First-principles data

copper magnesium chloride (Cu₂MgCl₄) [Fmm2]; BEEF-vdW; calculated electronic band gap: 1.72 eV
AlIn₄N₃Sb₂ [Imm2]; r²SCAN; calculated electronic band gap: 0.00 eV
lithium zinc gallium sulfide (LiZn₂GaS₄) [I4̄2m], (100) biaxial strain, ε = -2.4%; B1WC; calculated electronic band gap: 3.59 eV
ordered Mg₀.₅Cd₀.₅Pd₂Ga [P4/mmm]; HSE03; calculated electronic band gap: 0.00 eV
CaZnOTe [P63mc]; HSE06; calculated electronic band gap: 2.53 eV
silver mercury lead selenide (Ag₂HgPbSe₄) [Pmn2₁]; MGGAC; calculated electronic band gap: 0.00 eV
C₁₄H₁₄Cl₂N₂OZn [P1̄], at p = 2 GPa; r²SCAN; calculated electronic band gap: 1.95 eV
Zr₃Ga₃Al₂ intermetallic [Pmmm], (100) biaxial strain, ε = +0.75%; HSE06; calculated electronic band gap: 0.00 eV
BeSe [P63/mmc], at 4 GPa; HISS; calculated electronic band gap: 1.29 eV [measured: BeSe (adamantine, F-43m) at ambient pressure: band gap = 4.3 eV (300 K)]
BGaN₂ [P3m1], (0001) biaxial strain, ε = -1%; PBEsol; calculated electronic band gap: 3.23 eV
CrCoPt₆ intermetallic [P4mm]; HSE06; calculated electronic band gap: 0.00 eV
Ga2Te5 [Cmc21], +0.8% uniaxial strain along [100]; r²SCAN+D3(BJ); calculated electronic band gap: 0.88 eV [measured: Ga2Te5 (I4/m): smallest direct gap = 1.36 eV (film, optical absorption corrected for scattering)]